Compound  Space group  System  Functional  Result  expt.
Cd2MgSeTe2  Cm  external pressure of 4 GPa  DFT (r2SCAN)  lowest q = 0 optical phonon frequency ν_opt (minus sign if imaginary) 31.96 cm^-1; direction-averaged lattice contribution to the thermal conductivity at 300 K 2.457 W/m·K; average lattice thermal conductivity of the isotopically pure crystal at 300 K 2.480 W/m·K  -
N2TaTi  Pmn21  lattice fixed to that of TaWN2  DFT-PBEsol  electron-phonon coupling parameter 0.753; electron mean free path λ (300 K) 1.891 nm  -
ordered Ta0.25Nb0.75NO  Cm  -  DFT (r2SCAN)  volume 13 Å³/atom  -
CsCl-type KH  Pm-3m  -  hybrid DFT (HSE06)  volume 20 Å³/atom  KH (Fm-3m): volume = 23.15 Å³/atom (diffraction)
TiOsIrAl  F-43m  -  DFT-PBEsol  polycrystalline P-wave velocity 5.827 km/s; polycrystalline shear wave velocity 3.318 km/s; ΘD (elastic) 456.9 K  -
Al5C3N  P63mc  +3% biaxial strain parallel to (10-10)  DFT (r2SCAN)  volume 12 Å³/atom  unstrained Al5C3N (P63mc): volume = 11.22 Å³/atom (diffraction)
AuIn2Pd  P4/mmm  external pressure of 10 GPa  hybrid DFT (HSE06)  calculated bandgap 0.0 eV  -
MgAu2O4  I41/a  -  DFT (r2SCAN)  E_form -1.0 eV/atom  -
S3Se3Sn2Zr  P3m1  +0.75% [11-20] uniaxial strain  sX-LDA  volume 24 Å³/atom  -
YZr3N4  Pm-3m  -  DFT (r2SCAN)  bulk modulus B0 238 GPa  -
GaO4V  P2/c  -  DFT (r2SCAN)  E_form -2.3 eV/atom  -
ordered SrS0.5Se0.5  P4/mmm  -  SCAN0  calculated bandgap 4.2 eV  -